{"compound": "Mg2AuRh", "space_group": "P4/mmm", "method": "hybrid DFT (HSE06)", "computed band gap [eV]": 0.00}
{"compound": "NbRu4Al3", "space_group": "Pmmm", "method": "DFT (LDA)", "computed band gap [eV]": 0.00}
{"compound": "As2Se3", "space_group": "Pnma", "method": "r²SCAN+D3(BJ)", "computed band gap [eV]": 0.92, "measured": "As2Se3 (P21/c): band gap = 1.99 eV (an indirect gap, at 10 K, by electroabsorption, on a single crystal)"}
{"compound": "AuCu2PS4", "space_group": "I-42m", "method": "B1WC", "computed band gap [eV]": 1.81}
{"compound": "CdZrSeO6", "space_group": "P312", "system": "lattice fixed to that of CdTiSeO6", "method": "HLE16", "computed band gap [eV]": 2.47}
{"compound": "InAl2NP2", "space_group": "I-4m2", "system": "uniaxially strained by -1.5% along [001]", "method": "hybrid DFT (HSE06)", "computed band gap [eV]": 1.19}
{"compound": "CaMg2La", "space_group": "Fm-3m", "method": "DFT (LDA)", "computed band gap [eV]": 0.00}
{"compound": "Cs2CoRhS4", "space_group": "Imm2", "method": "optB86b-vdW", "computed band gap [eV]": 0.00}
{"compound": "ordered Mg0.25Cd0.75O", "space_group": "P-4m2", "method": "SCAN", "computed band gap [eV]": 0.52}
{"compound": "Ti2N2O", "space_group": "I4/mmm", "system": "lattice fixed to that of Zr2N2O", "method": "WC", "computed band gap [eV]": 0.73}
{"compound": "CaCo2Ge2", "space_group": "I4/mmm", "method": "HISS", "computed band gap [eV]": 0.00}
{"compound": "CaCO3", "space_group": "R32", "method": "DD-PBE0", "computed band gap [eV]": 8.93}
{"compound": "MgZr2Ga", "space_group": "P4/mmm", "method": "DFT (LDA)", "computed band gap [eV]": 0.00}
{"compound": "In4SbBi3", "space_group": "P-43m", "method": "HSE12s", "computed band gap [eV]": 0.00}
{"compound": "In2Si2O7", "space_group": "C2/m", "system": "uniaxially strained by -0.8% along [010]", "method": "GW (G0W0 from r²SCAN)", "computed band gap [eV]": 5.31}
{"compound": "MoRuGe", "space_group": "P-6m2", "method": "HSE12s", "computed band gap [eV]": 0.00}
{"compound": "TiPtSi", "space_group": "F-43m", "system": "under an applied pressure of 3 GPa", "method": "DSH", "computed band gap [eV]": 1.55}
{"compound": "Fe2CuAl3", "space_group": "P4/mmm", "system": "-1.5% uniaxial strain along [110]", "method": "DFT-PBEsol", "computed band gap [eV]": 0.00}
{"compound": "ScTaO4", "space_group": "C2/c", "method": "DD-RSH-CAM", "computed band gap [eV]": 6.56}
{"compound": "Fe5Rh", "space_group": "C2/m", "method": "mBEEF", "computed band gap [eV]": 0.00}
{"compound": "InSe", "space_group": "C2/m", "system": "+1.5% biaxial strain in the (100) plane, other dimensions held", "method": "optB88-vdW", "remark": "doubtful: it relaxed to a cell whose proportions differ from the given one's by over 8%", "computed band gap [eV]": 0.72, "measured": "unstrained InSe (phase not stated): band gap = 1.25 eV"}
{"compound": "NaGeAs", "space_group": "R3m", "method": "optB88-vdW", "computed band gap [eV]": 0.35}
{"compound": "Cd3Mg2Se5", "space_group": "R3m", "system": "+1.2% shear strain between [1-100] and [11-20]", "method": "DFT (r2SCAN)", "computed band gap [eV]": 1.50}
{"compound": "ZrIr2In", "space_group": "I4/mmm", "method": "DFT-PBEsol", "computed band gap [eV]": 0.00}